Calculated properties

Calculations on monoclinic SnPtS3Se (Cm) with HSE06+D3(BJ) yield a volume of 20.8 Å3/atom. Calculations on monoclinic ScClBr2 (C2/m) with PET-MAD-S 1.6+D3(BJ) (machine-learned potential) yield a volume of 29.5 Å3/atom. Calculations on rhombohedral NaLaTe2 (R-3m) with PBEsol yield a lowest optical phonon frequency at Γ (imaginary shown as negative) of 89.35 cm-1, an orientationally averaged electronic relative permittivity εr,∞ of 7.409, a long-wavelength refractive index n∞ averaged over polarisation directions of 2.722 and a linear birefringence (e-ray index minus o-ray index) of -0.336. Calculations on orthorhombic In3GaAs3Sb (Pmm2) with PBEsol yield a heat of formation of -0.16 eV atom⁻¹. Calculations on orthorhombic Pb3CdSeTe3 (Amm2) with r²SCAN+SOC yield a heat of formation of -0.44 eV atom⁻¹. Calculations on hexagonal Sc3CoAl3Sn2 (P-62m) (at the lattice parameters of Sc3CoAl3Ge2) with HSE06 yield a calculated band gap of 0.00 eV. With HSE06, we obtain for rhombohedral nickel trifluoride (R-3c) (remark: doubtful: the cell's symmetry or starting geometry may have kept it from a lower structure) a highest phonon frequency at q = 0 for the cell used in the calculation of 787.8 cm-1. With PBEsol+SOC, we obtain for tetragonal TiAg5 (P4/mmm) an average DOS within approximately ±0.2 eV of the Fermi level of 0.711 states/eV per atom. With HISS, we obtain for monoclinic Na2Ga2TeSe3 (C2) a volume of 27.9 Å3/atom. Calculations on SrMgSi (Pnma) with r2SCAN yield a length of lattice vector a of 7.817 Å, a unit cell dimension b of 4.606 Å, a c lattice constant of 8.454 Å, a crystal density of 3.055 g cm⁻³, a mean NN distance of 2.940 Å and a mean Si–neighbor distance (9 nearest neighbors) of 3.100 Å. Calculations on trigonal Ga3AlSbAs3 (P3m1) with r²SCAN+SOC yield a heat of formation of -0.40 eV atom⁻¹. Calculations on ZnPbSn2P3Sb (P1) with PBEsol (remark: without LO-TO splitting) yield a highest phonon wavenumber at q = 0 (without LO–TO splitting) of 330 cm-1. Calculations on orthorhombic LaInZnSn (Pmmm) with PBEsol yield a lowest optical phonon frequency at Γ (imaginary shown as negative) of 47.86 cm-1. With HSE06, we obtain for rhombohedral copper chromium diselenide (R3m) a calculated band gap of 0.62 eV. With HSE06, we obtain for Zr4RhCu (Cmmm) a Debye temperature ΘD from the average sound velocity of 333.0 K. Calculations on cubic Laves phase TaCr2 (-2% strain applied along the [111] axis) with PET-OMAD-S (machine-learned potential) (remark: without LO-TO splitting) yield a highest phonon wavenumber at q = 0 (without LO–TO splitting) of 377 cm-1. Calculations on tetragonal Ca2Pb3Bi2O2 (P-4m2) with PBEsol yield a lowest optical phonon frequency at Γ (imaginary shown as negative) of 35.41 cm-1. With r2SCAN, we obtain for Al4As3Sb (R3m) (on the lattice of Ga4As3Sb) (remark: without LO-TO splitting) a highest phonon wavenumber at q = 0 (without LO–TO splitting) of 386 cm-1. Calculations on tetragonal AlPd2 (I4/mmm) (at the lattice parameters of AlAu2) with HISS yield a calculated band gap of 0.00 eV. With MACE-MPA-0 (machine-learned potential), we obtain for orthorhombic MnFeNi4 (Pmmm) a highest phonon frequency at q = 0 for the cell used in the calculation of 265.0 cm-1. Calculations on rhombohedral aluminium telluride (R-3m) with HSE06 yield an average DOS within approximately ±0.2 eV of the Fermi level of 0.143 states/eV per atom. With vdW-DF2, we obtain for tetragonal ordered Mg0.25Zn0.75O (P-4m2) a volume of 12.9 Å3/atom. Calculations on orthorhombic Ag2ZrSeTe2 (Cmc21) with PBEsol (remark: without LO-TO splitting) yield a highest phonon wavenumber at q = 0 (without LO–TO splitting) of 262 cm-1. With PET-OMAD-S (machine-learned potential), we obtain for tetragonal BeLi2Br4 (I-42m) a heat of formation of -1.43 eV atom⁻¹. Calculations on B2PSb (I-42d) with GLLB-SC yield a calculated band gap of 1.38 eV. With r2SCAN, we obtain for MoZn2Al (P4/mmm) (+3% shear strain between [100] and [001]) (remark: without LO-TO splitting) a highest phonon wavenumber at q = 0 (without LO–TO splitting) of 343 cm-1. Calculations on RbKPtH2 (R3m) with MACE-MPA-0+D3(BJ) (machine-learned potential) yield a volume of 25.3 Å3/atom. Calculations on tetragonal BaPbCl4 (P4/mmm) with LDA yield a lowest optical phonon frequency at Γ (imaginary shown as negative) of 44.96 cm-1, an orientationally averaged electronic relative permittivity εr,∞ of 3.983, a long-wavelength refractive index n∞ averaged over polarisation directions of 1.996 and a linear birefringence (e-ray index minus o-ray index) of -0.035. Experimentally, SrTe (Fm-3m) at ambient pressure has a smallest direct gap of 3.6 eV (optical spectroscopy). With HSE06, we obtain for hexagonal strontium telluride (P63/mmc) (under an applied pressure of 4.5 GPa) a calculated band gap of 2.37 eV. Calculations on BiInS3 (P21/m) with PET-OMat-S (machine-learned potential) yield a volume of 26.5 Å3/atom. Calculations on cubic Li2AuBr (Fm-3m) with r2SCAN yield an electron band mass of 0.20 m0. Calculations on VAu2 (I4/mmm) with LDA (remark: not the ground state) yield a calculated band gap of 0.00 eV.